Computed values

1. MoGeSi (space group #129): DFT-r2SCAN elastic stiffness c33 428.2 GPa, elastic stiffness c44 185.9 GPa, polarization-averaged intraband plasma energy 2.157 eV, Drude plasma frequency for light polarized in the basal plane 2.011 eV, Drude ħω_p (c-axis component) 2.423 eV, direction-averaged ρλ 62.91 10⁻¹⁶ Ω m²
2. Li2CN2 (space group #139): DFT-PBE hole effective mass (harmonic mean over directions) 1.154 m_e
3. BiMg6As3 (space group #8): DFT (LDA) (remark: doubtful) electron effective mass 0.07 m_e
4. sulvanite-type VCu3Se4: WC electron effective mass 1.48 m_e
5. NaCl-type LaP, at 4 GPa: DFT-r2SCAN (remark: without LO-TO splitting) highest phonon wavenumber at q = 0 (without LO–TO splitting) 172 1/cm
6. Cu2BaSe2 (space group #139): DFT-PBEsol elastic stiffness c33 103.4 GPa, elastic stiffness c44 18.20 GPa, Poisson's ratio from the Hill-averaged bulk and shear moduli 0.332, polycrystalline longitudinal elastic wave velocity vl 3.802 km/s, polycrystalline shear wave velocity 1.906 km/s, Debye temperature from elastic constants 232.2 K
7. ScYN2 (space group #156): DFT-PBEsol compression modulus 141 GPa
8. NbSiAs (space group #129): DFT-r2SCAN atomic volume 16 Å³/atom [lab value: volume 16.04 Å³/atom (diffraction)]
9. Mg2ZnO3 (space group I4/mmm), +1.5% biaxial strain in the (001) plane: MS2 electron effective mass 0.29 m_e
10. zinc-blende ZnS: Stillinger-Weber (force field) atomic volume 20 Å³/atom [lab value: volume 19.78 Å³/atom (diffraction)]
11. B2 MgAg (space group Pm-3m), +1.5% biaxial strain in the (001) plane: DFT-r2SCAN theoretical VBM–CBM gap 0.0 eV [lab value: unstrained MgAg (Pm-3m): band gap 0 eV (metallic, no gap)]
12. AlScN2 (space group #123), +3.6% [110] uniaxial strain: DFT-PBEsol lattice parameter a 3.079 Å, unit-cell edge length c 4.274 Å, density 4.101 g/cm3, mean nearest-neighbor separation 2.130 Å, shortest Al–neighbor distance in the first coordination shell 2.130 Å, longest Al–neighbour distance in the first coordination sphere 2.223 Å